SnSSe [Pm, no. 6] by HSE06@PBE → calculated electronic band gap 1.41 eV; vs expt.: SnSSe (alloy, P-3m1): band gap = 1.59 eV (nanostructure, diffuse reflectance)
BiHo [Fm-3m, no. 225] by r²SCAN → mean atomic volume 31.7 Å3/atom; vs expt.: volume = 30.20 Å³/atom (diffraction)